According to revPBE, a sheet of VS2 (remark: doubtful) has a total magnetic moment per atom of 0.22 μB per atom.

At the SevenNet-l3i5 (machine-learned potential) level, YSi2NbO8 (space group I-4) (-1.2% biaxial strain in the (001) plane) shows a strain energy Es of 3.466 meV per atom and a half-trace of the in-plane stress tensor (compression negative) of -4.567 GPa.

At the HSE06@PBE level, Ba3HfSn2O9 (space group P4/mmm) (-3% biaxial strain in the (001) plane, other dimensions held) shows a calculated Eg^dir of 4.089 eV.

At the HSE06@PBE level, ordered Ba0.5Sr0.5HfO3 (space group P4/mmm) (ε_biax = -1.5% in the (001) plane) shows a calculated VBM–CBM gap of 5.42 eV.

At the MACE-MPA-0 (machine-learned potential) level, Zn3CTe (space group Pmmm) shows a formation energy from the elements of 0.35 eV/atom.

At the PBE+D3(BJ) level, ReMoS2Te2 (space group P3m1) (biaxially strained by +1.6% in the (0001) plane, cell otherwise fixed) shows an avg. NN distance rNN of 2.511 Å, a shortest bond length from S to its first coordination sphere of 2.372 Å and a longest center-to-vertex distance in the S coordination polyhedron of 2.422 Å.

According to DFT-LDA, NbMo5 (space group Cmmm) has a length of lattice vector a of 3.136 Å, a lattice parameter b of 13.31 Å, a unit cell dimension c of 4.432 Å, a theoretical density of 10.28 g/cc and an avg. NN distance rNN of 2.694 Å.

According to MACE-MPA-0 (machine-learned potential), BaNaZn2Ge2 (space group P-6m2) (remark: doubtful: it relaxed to a cell whose proportions differ from the given one's by over 8%) has an arithmetic mean of the Voigt and Reuss shear moduli of 21.50 GPa, a VRH-averaged elastic modulus E of 53.76 GPa, an elastic modulus C11 of 71.58 GPa, an elastic modulus C12 of 17.95 GPa, an elastic modulus C13 of 25.75 GPa and an elastic modulus C33 of 45.05 GPa.

At the DFT (PBEsol) level, IrCu (space group R-3m) shows a length of lattice vector a of 2.660 Å, a unit cell dimension c of 12.72 Å, a theoretical density of 16.35 g/cc and an avg. NN distance rNN of 2.617 Å.

At the CHGNet 0.3.0 (machine-learned potential) level, VNbMo2O10 (space group P4mm) (remark: doubtful: it relaxed to a cell whose proportions differ from the given one's by over 8%) shows a volume of 14.4 Å³/atom.

At the SevenNet-0 (machine-learned potential) level, Ir2Se3 (iridium sesquiselenide) (space group Pbcn) (ε_biax = +1.5% in the (001) plane) shows a strain energy Es of 3.773 meV per atom and a half-trace of the in-plane stress tensor (compression negative) of 2.111 GPa.

According to DFT (PBE), orthorhombic SrSnO3 (space group Pnma) has a volume of 13.8 Å³/atom. In the lab, it shows a volume of 13.13 Å³/atom (diffraction).

According to DFT (PBE), ordered PdSi0.5Ge0.5 (space group P2_1) (uniaxial strain ε = -1% along [010]) has a N(E) within ~0.2 eV of EF of 0.307 states/eV per atom, a strain energy Es of 0.620 meV per atom and a σ (uniaxial, tension positive) of -1.340 GPa.

At the PET-OMat-S (machine-learned potential) level, ζ-Fe2N-type tungsten hemicarbide (uniaxial strain ε = -1.6% along [001]) shows a strain energy Es of 3.359 meV per atom and a σ (uniaxial, tension positive) of -5.404 GPa.

According to WC, BaTiO3 (barium metatitanate) (space group C222_1) (+1.5% [001] uniaxial strain, lateral dimensions fixed) has a reciprocal of the direction-averaged inverse hole effective mass of 1.816 m_e.

At the PET-MAD-S 1.6 (machine-learned potential) level, Na2S3 (disodium trisulfide) (space group Cmc2_1) shows a volume of 21.3 Å³/atom.